[HSE06] CaMgAuAl (space group C2/m), (001) surface plane, t_film = 7.6 Å: computed band gap = 0.00 eV
[WC] Ba2Sr2Cu (space group P4/mmm): density of states within about 0.4 eV of the Fermi level = 0.955 states/eV per atom
[r2SCAN] NbO2 (space group P-1), (010) surface plane, t_film = 8.6 Å: density of states within about 0.2 eV of the Fermi level = 0.154 states/eV per atom
[r2SCAN] La8AsP3Te4 (space group R-3m), neutral As-on-Te antisite (site 2 of 2), simulation box of 32 atoms: density of states within about 0.4 eV of the Fermi level = 0.399 states/eV per atom
[vdW-DF-cx] HfTi3As2P2 (space group P3m1), Se substituting for P (next to 6 Ti), 1 in 8: density of states within about 0.4 eV of the Fermi level = 0.386 states/eV per atom
[r2SCAN] TaNb3Ti2C6 (space group C2/m), (110) surface plane, t_film = 8.9 Å: mean distance to the nearest neighbour = 2.079 Å, distance between the film's outermost nuclei = 7.864 Å, shortest distance between two atoms = 1.973 Å
[LDA] MgNi2Cu3 (space group R-3m), (0001) surface plane, t_film = 6.3 Å: work function = 4.31 eV
[HSE06] Al2SiO5 (space group Pnnm): lattice constant a = 7.793 Å, lattice constant b = 7.894 Å, lattice constant c = 5.555 Å; vs expt.: a = 7.793, b = 7.897, c = 5.556 Å (diffraction, on the paper's own axes)
[HISS] Cd3SSe2 (space group Cc), (010) surface plane, t_film = 19.1 Å: computed band gap = 2.32 eV
[vdW-DF] AsP (space group C2/m), two-dimensional structure, 2 ML: electron affinity = 4.06 eV
[r2SCAN] Zr2PtS6 (space group P-3m1), Ga substituting for Pt, 1 in 4: computed gap between filled and empty levels = 0.000 eV
[HSE06] CaVF4 (space group I4_1md), Br substitutional on F (next to 1 Ca and 2 V), on 1 of 16 sublattice sites: computed widest gap near the Fermi level = 3.400 eV, computed gap between filled and empty levels = 3.400 eV, net spin moment of the cell = 12 μB, largest spin moment on one atom = 2.479 μB
[HSE06] InN: computed widest gap near the Fermi level = 0.693 eV, computed gap between filled and empty levels = 0.693 eV; vs expt.: band gap 0.7 eV (photoluminescence)
[rev-vdW-DF2] Ti3Nb2 (space group I4/mmm), (001) surface plane, t_film = 21.8 Å: work function = 3.59 eV
[OFR2] Ir2Zn2Ga (space group P4/mbm), neutral Ir-on-Ga antisite, simulation box of 30 atoms: density of states within about 0.4 eV of the Fermi level = 0.338 states/eV per atom
[HSEsol] K2AuAgO4 (space group Amm2), (010) surface plane, t_film = 4.3 Å: electron affinity = 2.21 eV